Computed values

## spinel MnCr2S4 (Fd-3m)
r2SCANh results
cell volume per atom: 18.6 Å³ per atom
experiment: volume = 18.45 Å³/atom (diffraction)

## Li₂B₄O₇ (No. 110)
MS2 results
cell volume per atom: 9.0 Å³ per atom
experiment: volume = 8.85 Å³/atom (diffraction)

## Cu₆Sn₅ (No. 15)
r2SCAN+D3 results
cell volume per atom: 17.3 Å³ per atom
experiment: volume = 17.78 Å³/atom (diffraction)

## Nb3Ir (Pm-3n)
DFT (PBEsol) results
cell volume per atom: 16.7 Å³ per atom
experiment: volume = 16.89 Å³/atom (diffraction)

## vacancy-ordered double perovskite Cs₂SnI₆
PBE0 results
cell volume per atom: 47.3 Å³ per atom
experiment: volume = 43.67 Å³/atom (293 K, diffraction)

## B2 CsI
PBE0 results
cell volume per atom: 50.0 Å³ per atom
experiment: volume = 47.62 Å³/atom (diffraction)

## orthorhombic LuFeO₃ (No. 62)
revPBE results
cell volume per atom: 11.4 Å³ per atom
experiment: volume = 10.94 Å³/atom (diffraction)

## YAG (Y3Al5O12) (Ia-3d)
HSE06+D3 results
cell volume per atom: 10.6 Å³ per atom
experiment: volume = 10.82 Å³/atom (296 K, diffraction)

## Cd₂SnO₄ (No. 55)
RPBE results
cell volume per atom: 13.6 Å³ per atom
experiment: volume = 12.51 Å³/atom (diffraction)

## Hg₃Se₂Br₂ (No. 12)
B3LYP results
remark: it relaxed far from the starting structure
cell volume per atom: 34.5 Å³ per atom
experiment: volume = 28.79 Å³/atom (diffraction)

## Pt₂B (No. 194)
rVV10 results
cell volume per atom: 13.4 Å³ per atom

## rock-salt ZrC
r2SCANh results
cell volume per atom: 13.0 Å³ per atom
experiment: volume = 12.98 Å³/atom (298 K, diffraction)

## Ca₂CuO₃ (No. 71)
HSE06 hybrid DFT results
cell volume per atom: 12.5 Å³ per atom
experiment: volume = 12.56 Å³/atom (diffraction)

## Rb2CO3 (P21/c)
r2SCAN meta-GGA results
cell volume per atom: 18.0 Å³ per atom
experiment: volume = 17.97 Å³/atom (diffraction)

## tetradymite-type Sb₂Te₂Se
rev-vdW-DF2 results
cell volume per atom: 30.9 Å³ per atom
experiment: volume = 30.32 Å³/atom (302 K, diffraction)

## calcite-type GaBO3 (R-3c)
r2SCANh results
cell volume per atom: 8.5 Å³ per atom
experiment: volume = 8.53 Å³/atom (100 K, diffraction)

## diamond-cubic Ge
BLYP results
cell volume per atom: 25.5 Å³ per atom
experiment: volume = 22.64 Å³/atom (298 K, diffraction)

## LuFe₂O₄ (No. 166)
optB88-vdW results
cell volume per atom: 12.2 Å³ per atom
experiment: volume = 12.34 Å³/atom (diffraction)

## kyawthuite (BiSbO₄) (No. 15)
revPBE+D3 results
cell volume per atom: 13.1 Å³ per atom
experiment: volume = 12.86 Å³/atom (293 K, diffraction)

## KVO3 (Pbcm)
HSE06+D3 results
cell volume per atom: 15.2 Å³ per atom
experiment: volume = 15.87 Å³/atom (diffraction)

## cubic SiB₆
BEEF-vdW results
cell volume per atom: 10.1 Å³ per atom
experiment: volume = 10.06 Å³/atom (diffraction)

## Cs₂CdGe₃Se₈ (No. 19)
HSE06+D3 results
cell volume per atom: 29.6 Å³ per atom
experiment: volume = 31.10 Å³/atom (293 K, diffraction)

## cadmoselite (CdSe)
PET-MAD (a learned potential that was trained on r2SCAN), at its own relaxed structure and not DFT's results
cell volume per atom: 28.8 Å³ per atom
experiment: volume = 28.05 Å³/atom (diffraction)

## smithsonite (ZnCO₃)
vdW-DF-cx results
cell volume per atom: 9.4 Å³ per atom
experiment: volume = 9.39 Å³/atom (diffraction)

## niggliite (PtSn)
vdW-DF-cx results
cell volume per atom: 20.1 Å³ per atom
experiment: volume = 19.91 Å³/atom (diffraction)

## Y₂Mo₄O₁₅ (No. 14)
SCAN results
cell volume per atom: 15.8 Å³ per atom
experiment: volume = 15.79 Å³/atom (293 K, diffraction)

## La2O2(SO4) (C2/c)
DFT-LDA results
cell volume per atom: 13.1 Å³ per atom

## delta-AlO(OH) (No. 31)
AM05 results
cell volume per atom: 7.0 Å³ per atom
experiment: volume = 7.05 Å³/atom (diffraction)

## zinc-blende BeS (F-43m)
optB88-vdW results
cell volume per atom: 14.4 Å³ per atom

## tetragonal TlInSe₂ (No. 140)
optB86b-vdW results
cell volume per atom: 28.0 Å³ per atom
experiment: volume = 27.90 Å³/atom (diffraction)

## CaMg₂ (No. 194)
r2SCAN meta-GGA results
cell volume per atom: 28.1 Å³ per atom
experiment: volume = 28.62 Å³/atom (diffraction)

## Rh₂FeSn (No. 139)
RPBE results
cell volume per atom: 15.6 Å³ per atom